With r2SCAN meta-GGA, we obtain for Y3Ni2Ga7 in Cmmm a V/N of 18 Å³/atom.

Calculations on MnCo2Ga4 intermetallic in P4/mmm, #123 with r2SCAN meta-GGA yield a V/N of 14 Å³/atom.

With r2SCAN meta-GGA, we obtain for wurtzite magnesium telluride in P6_3mc, #186 a V/N of 34 Å³/atom. As measured, it has a volume of 32.42 Å³/atom (diffraction).

With r2SCAN meta-GGA, we obtain for V3AlC2 in P63/mmc a V/N of 11 Å³/atom.

Calculations on Na2BSO4F3 in P-1, #2 with r2SCAN meta-GGA yield a V/N of 12 Å³/atom.

With r2SCAN+rVV10, we obtain for BiMo2O7(O3) in P21/m a V/N of 14 Å³/atom. In experiments on it, the volume is 14.95 Å³/atom (diffraction).

Calculations on BaMgSi in P4/nmm with r2SCAN meta-GGA yield a V/N of 28 Å³/atom. Experiment gives it a volume of 27.88 Å³/atom (diffraction).

Calculations on Mg3PtAg2 intermetallic in P-3m1, #164 with r2SCAN meta-GGA yield a V/N of 17 Å³/atom.